DFT results

PET-MAD-S 1.6 (machine-learned potential) gives SnGeSi₄ (Imm2) a bulk modulus B of 74 GPa.

vdW-DF-cx gives Ag₃Cu₅O₄ (Cm) (remark: doubtful: the k-points may have missed a band edge, or a crossing of bands) an electron effective mass m* of 1.01 mₑ.

PBEsol predicts that an ultrathin sheet of TiTe₂ (titanium ditelluride) has a work function of 5.2 eV.

MACE-MPA-0 (machine-learned potential) gives Sr₃SnTi₂O₉ (Cmmm) (under biaxial strain of +2.4% in the (001) plane) an energy relative to the unstrained structure of 14.02 meV/atom and an average of the two in-plane principal stresses (tension taken as positive) of 6.923 GPa.

PBE predicts that BaAl2TiO6 (P4/mmm) has a V/N of 11 Å³/atom.

SevenNet-l3i5 (machine-learned potential) predicts that SbAs (antimony arsenide) (R3m) (under +1.5% shear between [11-20] and [0001]) has a lowest zone-center optical phonon frequency (negative if imaginary) of 127.1 cm⁻¹.

PET-OMat-S (machine-learned potential) gives CuCo₂AuSn₂ (P-3m1) a C44 of 10.65 GPa, a Poisson's ratio from the Hill-averaged bulk and shear moduli of 0.411, a polycrystalline longitudinal sound velocity of 3.862 km/s, an aggregate shear-wave velocity V_S of 1.502 km/s and a Debye temperature (elastic) of 203.6 K.

PBE gives NiCu₄Al₅ (C2/m) a V/N of 14 Å³/atom.

PBE predicts that NbW₂ (I4/mmm) has a length of lattice vector a of 3.215 angstrom, a c lattice constant of 9.693 angstrom, a theoretical density of 15.27 g/cm³, an average nearest-neighbour interatomic distance of 2.770 angstrom, a shortest W nearest-neighbour distance of 2.751 angstrom and a maximum distance from W to its first-shell neighbors of 2.808 angstrom.

SevenNet-l3i5 (machine-learned potential) gives antifluorite potassium hexachlororhenate (remark: not the ground state) a V/N of 29 Å³/atom. Experimentally, K2ReCl6 (Fm-3m) has a volume of 26.64 Å³/atom (diffraction).

PBEsol predicts that orthorhombic CaCl2 (Pnnm) (+1% biaxial strain in the (100) plane) has a maximum distance from Cl to its first-shell neighbors of 2.725 angstrom and a strain along the (100) plane normal of -1.160 %.

SevenNet-0 (machine-learned potential) gives SnMoS₄ (Imma) (under 1 GPa) a V/N of 22 Å³/atom.

PBEsol predicts that YSc₂N₃ (C2/m) (C2/m site ordering, fraction of unlike pairs = 50%) has a V/N of 12 Å³/atom.

PBE gives NaFe₂O₃ (P-3m1) (remark: not the ground state) a V/N of 11 Å³/atom. In the lab, NaFe2O3 (P-3m1) shows a volume of 10.42 Å³/atom (diffraction).

LDA predicts that Co4HfZrSi4 (P4/mmm) has an electronic DOS in a window of about ±0.2 eV centered on the Fermi energy of 0.531 states/eV per atom.

PBE gives Ta₂WMo₂ (Fmmm) (under biaxial strain of -1.5% in the (001) plane) an electronic DOS in a window of about ±0.2 eV centered on the Fermi energy of 0.529 states/eV per atom.

PBEsol gives InAlS₃ (R-3) an electron effective mass m* of 0.14 mₑ.

rev-vdW-DF2 gives Pb2Pd (I4/mmm) an electronic DOS in a window of about ±0.2 eV centered on the Fermi energy of 0.601 states/eV per atom and an average Fermi velocity of 7.491 10⁵ m/s.

PBEsol gives CuMnO₂ (P-1) (under 10 GPa) a length of lattice vector a of 2.785 angstrom, a b-axis length of 2.910 angstrom, a c lattice constant of 5.845 angstrom, a theoretical density of 6.066 g/cm³, an average nearest-neighbour interatomic distance of 1.827 angstrom and a shortest O nearest-neighbour distance of 1.808 angstrom. When CuMnO2 (crednerite, C2/m) at ambient pressure is measured, the density is 5380 kg/m³. When CuMnO2 (triclinic distorted delafossite, C-1 setting, P-1) is measured, a = 5.575, b = 2.88, c = 5.893 Å (2 K, neutron powder diffraction, on the paper's own axes).

PET-OMat-S (machine-learned potential) predicts that BaSnPCl (R3m) has an E_form of -1.2 eV/atom.

HSE06@PBE predicts that SnGeSi2O8 (C2) (-0.8% uniaxial strain along [100]) has a calculated minimum direct band gap of 5.343 eV.

PBE gives AlB₂P₃ (P3m1) (-1% [0001] uniaxial strain) a calculated minimum direct band gap of 1.462 eV.

revTPSS gives 2H-SiC (P63mc) a hole effective mass m_h* harmonically averaged over directions of 0.712 mₑ. As measured, SiC (4H, P63mc) has a hole mass of 1 m_e (density-of-states).

RPBE+D3 gives Sr₃PCl₃ (Pm-3m) a hole effective mass m_h* harmonically averaged over directions of 0.414 mₑ.